[r²SCAN] PbAlO(BO₃) [Pnma, no. 62], (101) surface plane: IP = 5.42 eV
[r²SCAN] MoCuGe24Si32P6 [P1]: magnetic moment per atom = 0.00 μ_B/atom
[r²SCAN+rVV10] Ca₃ZnMnO₆ [R3̄c, no. 167]: formation energy per atom = -2.75 eV atom⁻¹
[HSE] Cd₄TeSe₂S [I4̄2m, no. 121]: theoretical band gap Eg = 1.51 eV
[r²SCAN] Ruddlesden-Popper Sr2TiO4 [I4/mmm]: V/N = 13.6 Å^3/atom [experiment: volume 13.58 Å³/atom (diffraction)]
[r²SCAN] Fe2Co13 [C2/m], (11-3) surface: WF = 5.07 eV
[optB86b-vdW] LuSeBr [Pmmn, no. 59]: theoretical band gap Eg = 2.12 eV
[r²SCAN] (101)-oriented NaTlBi surface [Pnma, no. 62] (remark: on (101), next to Bi): energy barrier for dissociating gaseous H₂ on the surface (r²SCAN) = 1.25 eV, H₂ dissociation TS energy (r2SCAN) = 1.25 eV, r2SCAN dissociative adsorption energy of H₂ (adjacent fragments) = 1.08 eV
[r²SCAN] Hf₇Ru(P₂O₇)₈ [P1, no. 1]: density ρ = 3.99 g cm⁻³, energy relative to competing phases = 6 meV/atom, E_coh = 6.06 eV atom⁻¹
[r²SCAN] Mg₂Rh₃Sb [P3̄m1, no. 164]: density ρ = 8.70 g cm⁻³, energy relative to competing phases = -2 meV/atom, E_coh = 4.35 eV atom⁻¹, DOS at EF = 0.35 per eV per atom
[GGA-PBEsol] CaMg7Hg8O16 [C2/m]: bulk modulus K = 98 GPa
[r²SCAN] Na₂ZnGeO₄ [Pc, no. 7]: magnetic moment per atom = 0.00 μ_B/atom
[GGA-PBEsol] Zr₃ZnN [Cmcm, no. 63]: rigidity modulus = 81 GPa, elastic modulus (E) = 205 GPa
[r²SCAN] Nd11Ir4In9 [Cmmm]: V/N = 26.4 Å^3/atom
[r²SCAN] monoclinic fergusonite-type holmium niobate: depth of the electron polaron state below the conduction band minimum = 1.61 eV, electron self-trapping energy = 0.65 eV
[r²SCAN+rVV10] VIn₃Al₈Sb₁₂ [P1, no. 1]: maximum local magnetic moment = 2.09 μB, magnetic polarization J = 0.00 T, energy of the lowest non-ferromagnetic order relative to the ferromagnetic state = -4 meV per magnetic atom
[HSE06 (on a learned potential's structures, which DFT didn't relax again where its forces were small, with any size correction from that potential's own relaxations, and in HSE06's lattice)] CrGeSbO6 [P42nm]: Em (Cu_i, lowest-barrier path, HSE06) = 0.651 eV
[r²SCAN, for its lowest face] barium hexatitanate (BaTi₆O₁₃) [P1̄, no. 2]: surface formation energy per unit area = 0.75 J m-2, ionisation energy (IE) for this crystal face = 7.37 eV
[r²SCAN] Y3PtGe2 [Pnma]: density ρ = 7.16 g cm⁻³, energy relative to competing phases = 39 meV/atom, E_coh = 5.39 eV atom⁻¹, DOS at EF = 0.48 per eV per atom
[r²SCAN] DyPaO4 [I41/amd], (111) surface: surface energy γ = 1.15 J m-2
[r²SCAN+rVV10] Hf2Pt3 [I4/mmm]: V/N = 17.4 Å^3/atom
[r²SCAN] calcium selenite (CaSeO₃) [P2₁/c, no. 14]: formation energy per atom = -2.04 eV atom⁻¹
[r²SCAN] (101̄0)-oriented Zr₂Se surface [P6₃/mmc, no. 194]: WF = 4.07 eV
[r²SCAN] GdNi₂Ga [Pnma, no. 62]: bulk modulus K = 111 GPa